rock-salt PuSb: calculated and measured properties

Bulk modulus
- measured: 68 GPa
- calculated, MACE-MPA-0 (machine-learned potential): 47.69 GPa
- calculated, DFT-LDA: 69.12 GPa
- calculated, DFT (PBEsol): 65.41 GPa
- calculated, r²SCAN+rVV10: 56 GPa

Formation energy
- measured: -150 kJ/mol, or -0.77732 eV/atom (formation enthalpy, 298 K)
- calculated, DFT-LDA: -0.6 eV/atom
- calculated, r2SCAN meta-GGA: -1.047 eV/atom
- calculated, DFT (PBEsol): -0.713 eV/atom
- calculated, r²SCAN+rVV10: -0.962 eV/atom
- calculated, optPBE-vdW: -0.775 eV/atom
- calculated, OFR2: -0.857 eV/atom
- calculated, TM: -0.815 eV/atom
- calculated, MACE-MPA-0 (machine-learned potential): -0.699 eV/atom
- calculated, MS1: -0.695 eV/atom

Volume
- measured: 30.15 Å³/atom (diffraction)
- measured: 30.39 Å³/atom (diffraction)
- calculated, HSE06 hybrid DFT: 31.83 Å³/atom
- calculated, SevenNet-0 (machine-learned potential): 30.65 Å³/atom
- calculated, TM: 29.24 Å³/atom
- calculated, DFT-LDA: 28.21 Å³/atom
- calculated, optPBE-vdW: 31.12 Å³/atom
- calculated, MACE-MPA-0 (machine-learned potential): 31 Å³/atom
- calculated, PET-OMat-S (machine-learned potential): 30.58 Å³/atom
- calculated, r²SCAN+rVV10: 31.62 Å³/atom
- calculated, MS1: 29.43 Å³/atom
- calculated, DFT (PBEsol): 29.16 Å³/atom
- calculated, SevenNet-l3i5 (machine-learned potential): 30.71 Å³/atom
- calculated, r2SCAN meta-GGA: 31.28 Å³/atom
- calculated, OFR2: 29.59 Å³/atom
- calculated, BEEF-vdW: 31.75 Å³/atom